At the SCAN0 level, Cu4CdHgSn2Te8 (space group Amm2, No. 38) (at 4 GPa) shows a calculated Eg^dir of 1.204 eV.
At the r²SCAN level, Cu5Ga (space group Cmmm, No. 65) (remark: doubtful: it includes the strain energy of another functional's geometry) shows a ΔEf of -0.1 eV/atom.
At the r²SCAN level, In2B2Al3P7 (space group R3m, No. 160) (on the lattice of In2B2Al3As7) shows a ⟨dNN⟩ of 2.311 Å and an average distance from the P site to the atoms in its nearest-neighbour shell of 2.412 Å.
At the GGA-PBEsol level, KAg2PS4 (space group I-42m, No. 121) (remark: without LO-TO splitting) shows a highest Γ-point phonon frequency of 515 cm⁻¹.
At the r²SCAN level, In3Au2Co2Sb3 (space group P3m1, No. 156) shows a mass per unit volume of 9.665 g/cm3, a ⟨dNN⟩ of 2.663 Å, a lattice parameter along the a axis of 4.239 Å, a length of lattice vector c of 13.49 Å and a mean distance d_avg of the 8 nearest atoms from the Au site of 2.875 Å.
At the GGA-PBEsol level, Si5Sn (space group Cmmm, No. 65) shows a mass per unit volume of 4.273 g/cm3, a ⟨dNN⟩ of 2.607 Å, a lattice parameter along the a axis of 4.708 Å, a length of lattice vector b of 9.233 Å, a length of lattice vector c of 4.633 Å and a mean distance d_avg of the 12 nearest atoms from the Si site of 2.910 Å.
At the SevenNet-0 (machine-learned potential) level, BaSiO3 (space group R-3m) shows a C44 of 56.02 GPa, a Poisson's ratio (Voigt–Reuss–Hill average) of 0.264, a longitudinal wave velocity of the polycrystalline aggregate of 6.109 km/s, a polycrystalline shear wave velocity of 3.460 km/s and a Debye temperature from elastic wave velocities of 496.8 K.
According to GW (G₀W₀@PBE), KTlCl4 (space group I41/a) (+4.5% biaxial strain in the (100) plane) has a calculated VBM–CBM gap of 4.9 eV.
At the r²SCAN level, Ni5Sn (space group Cmmm, No. 65) (+2% biaxial strain in the (001) plane) shows a DOS near EF (about ±0.2 eV) of 1.384 states/eV per atom, a total energy per atom referenced to zero strain of 5.061 meV atom⁻¹ and an average in-plane stress (σxx + σyy)/2 (tensile > 0) of 3.356 GPa.
According to PET-MAD-S 1.6 (machine-learned potential), MgAu2SiS2Se2 (space group C2, No. 5) has a lowest ω_opt(Γ) (< 0 if imaginary) of 42.25 cm⁻¹.
At the r2SCAN+rVV10 level, C10H24N2NiO6 (space group C2, No. 5) (at 2 GPa) shows a cell volume per atom of 8 Å3/atom. As measured, C10H24N2NiO6 (C2) at ambient pressure has a volume of 8.98 Å³/atom (293 K, diffraction).
At the MACE-MPA-0 (machine-learned potential) level, Cr3Sn (space group Pm-3n, No. 223) shows a bulk modulus K of 166 GPa.
At the r²SCAN level, Sr2Mg2ZnHg3Si4 (space group Cm, No. 8) (Cm order with 50% unlike pairs) shows a ΔEf of -0.2 eV/atom.
At the HSE12s level, W2AlInS8 (space group Cm, No. 8) shows a calculated VBM–CBM gap of 0.7 eV.
According to r²SCAN, rock salt hafnium mononitride (space group Fm-3m, No. 225) (+1.2% uniaxial strain along [111]) has a DOS near EF (about ±0.2 eV) of 0.300 states/eV per atom, a Fermi-surface average of vF of 10.93 10⁵ m/s, a total energy per atom referenced to zero strain of 1.722 meV atom⁻¹ and an axial stress under uniaxial loading (tensile positive) of 3.950 GPa.
According to BEEF-vdW, TlVF8 (space group Amm2, No. 38) (+2% uniaxial strain along [001]) has a calculated Eg^dir of 2.276 eV.
According to HSE06+D3(BJ), NbMoSe4 (space group Pmma) has a calculated VBM–CBM gap of 0.0 eV.
At the rev-vdW-DF2 level, Ge4SSe3 (space group Pm) shows an electron effective mass m* of 0.25 m₀.
According to GGA-PBEsol, CrAlF6 (space group Fm-3m) (on the lattice of MoAlF6) (remark: doubtful) has a harmonic average of the effective mass of holes over crystal directions of 5.109 m₀.
At the HSE06 level, Hg2Cd3Se4Te (space group Imm2, No. 44) shows a calculated VBM–CBM gap of 0.6 eV.
At the LDA level, CrHfCN (space group R3m, No. 160) (remark: not the ground state) shows a DOS near EF (about ±0.2 eV) of 0.750 states/eV per atom, a Fermi-surface average of vF of 2.411 10⁵ m/s, a spin polarization near the Fermi level of 49.70 % and a largest atomic spin magnetic moment of 1.748 Bohr magnetons.
According to r2SCAN+rVV10, HT-cuprous cyanide (space group R3m, No. 160) (on the lattice of AgCN) has a harmonic average of the effective mass of holes over crystal directions of 2.725 m₀.
At the HSE12s+SOC level, Mg3Pd4Sn2 (space group P-3m1, No. 164) shows a DOS near EF (about ±0.2 eV) of 0.247 states/eV per atom.
According to WC, hafnium ditelluride (HfTe2) (space group P6_3mc, No. 186) (+1.6% biaxial strain in the (0001) plane, other dimensions held) has a DOS near EF (about ±0.2 eV) of 0.251 states/eV per atom.
At the WC level, Si2CN4 (space group Aea2) shows an electron effective mass m* of 0.94 m₀.
At the HSE06 level, WC-type niobium mononitride (+4.5% shear strain between [0001] and [11-20]) shows a DOS near EF (about ±0.2 eV) of 0.027 states/eV per atom.
At the GGA-PBEsol level, K2Ca2SbBi (space group P4mm, No. 99) (remark: without LO-TO splitting) shows a highest Γ-point phonon frequency of 198 cm⁻¹.
According to r²SCAN, Ir4As4TeS3 (space group R3, No. 146) has an energy at which optical absorption first reaches 10 per micrometre of 2.198 eV, a reflectance at 589 nm of 43.51 %, a refractive index n (λ = 589 nm) of 4.852, a k at 589 nm of 0.335, a refractive index n (λ = 193 nm) of 1.887 and a k at 193 nm of 2.368.
According to HSE06, Ag2InAsSe4 (space group I-4, No. 82) has a cell volume per atom of 28 Å3/atom.
According to SevenNet-l3i5 (machine-learned potential), BaAgInGa2 (space group Imm2, No. 44) has a lowest ω_opt(Γ) (< 0 if imaginary) of 48.35 cm⁻¹.
At the r²SCAN level, Zn2BeCd3Se6 (space group P3m1, No. 156) shows an electron effective mass m* of 0.12 m₀.
At the GGA-PBEsol level, V2MnPd9 (space group P4/mmm, No. 123) (on the lattice of Nb2MnPd9) shows a bulk modulus K of 158 GPa.